Computed values

- BeZnSi2As4 (I-4, no. 82), substitutional scandium on the silicon site (ScSi): a hydrogen-like model (on r2SCAN's band mass) (remark: a hydrogen-like estimate) defect's acceptor level, above the valence-band top 0.05 eV, defect's deepest level, from the nearer band edge 0.05 eV
- strontium cobalt tungstate (Sr2CoWO6) (C2/m, no. 12): r2SCAN+U volume 12.5 Å³/atom [observed: Sr2CoWO6 (P21/c): volume = 12.39 Å³/atom (diffraction)]
- indium sesquiselenide (In2Se3) (P1, no. 1), spin polarization neglected: r2SCAN+rVV10 formation energy -0.67 eV/atom [observed: In2Se3 (phase not stated): formation enthalpy = -345.6 kJ/mol (298 K)]
- Ca3BN3 (P4/mmm, no. 123): the study of doping limits (r2SCAN+rVV10, against HSE06's band edges) n-type doping limit below the conduction-band bottom -0.646 eV, p-type doping limit above the valence-band top -0.12 eV
- NiV15Si8O56 (R3, no. 146): r2SCAN meta-GGA bulk modulus 68 GPa
- Al5C3N (P63mc, no. 186): r2SCAN meta-GGA formation energy -0.48 eV/atom
- Ca2AgSn2 (C2/m, no. 12), neutral tin vacancy (VSn), Sn-rich limit: r2SCAN meta-GGA formation energy 1.55 eV
- Cu2ZnSiSe2S2 (C2, no. 5): r2SCAN meta-GGA shear modulus 35 GPa, Young's modulus 91 GPa
- Mg6PtAg5 (Cmmm, no. 65): r2SCAN meta-GGA bulk modulus 77 GPa
- Mg4TiN4(011) slab (Cmcm, no. 63): r2SCAN meta-GGA surface energy 1.63 J/m2
- potassium yttrium diphosphate (KYP2O7) (P21/m, no. 11): r2SCAN meta-GGA formation energy -2.91 eV/atom
- SbTeSe2 (P1, no. 1): vdW-DF-cx volume 29.5 Å³/atom
- LiCoAsO4 (Pnma): r2SCAN+U volume 10.9 Å³/atom
- HfNi6Si4(10-11) slab (R-3m, no. 166), spin polarization neglected: DFT (PBEsol) surface energy 2.02 J/m2
- SrHg2Cd9 (I41/amd): r2SCAN meta-GGA energy of the cheapest swap of two unlike atoms -0.01 eV
- Ca2AgMn2V3O12 (I41/acd, no. 142): r2SCAN+U volume 12.4 Å³/atom